- Ta2CuSb3 in No. 115: HSE volume 19.5 Å³/atom
- Si2CGe in Pmc21, -1.5% biaxial strain in the (100) plane: GGA-PBEsol volume 14.6 Å³/atom
- ordered Ti0.5Zr0.5O2 in No. 12, +1.5% uniaxial strain parallel to [001]: GGA-PBEsol volume 13.3 Å³/atom
- C3Ge3Si2 in R3m: GFN1-xTB (tight binding) volume 15.5 Å³/atom
- ZnAgSbO4 in No. 82: Hartree-Fock volume 18.0 Å³/atom
- C4H8N2O3 in P21: MACE-MPA-0+D3(BJ) (machine-learned potential) volume 8.3 Å³/atom; vs lab value: volume = 8.03 Å³/atom (90 K, diffraction)
- GaBPAs in No. 160, +1.2% biaxial strain parallel to (0001): HSE volume 17.2 Å³/atom
- Cu5NiRh4 in No. 156, -0.5% biaxial strain parallel to (0001): r²SCAN volume 12.5 Å³/atom
- NiUBa2O6 in No. 225: MACE-MPA-0+D3(BJ) (machine-learned potential) volume 14.8 Å³/atom
- AgAu6Nb in No. 12: optPBE-vdW volume 18.1 Å³/atom
- NiFe2Mn3 in No. 156: PET-OMat-S (machine-learned potential) volume 10.9 Å³/atom
- CaCuO2 in Cmmm, +1.5% biaxial strain in the (010) plane: HISS volume 11.9 Å³/atom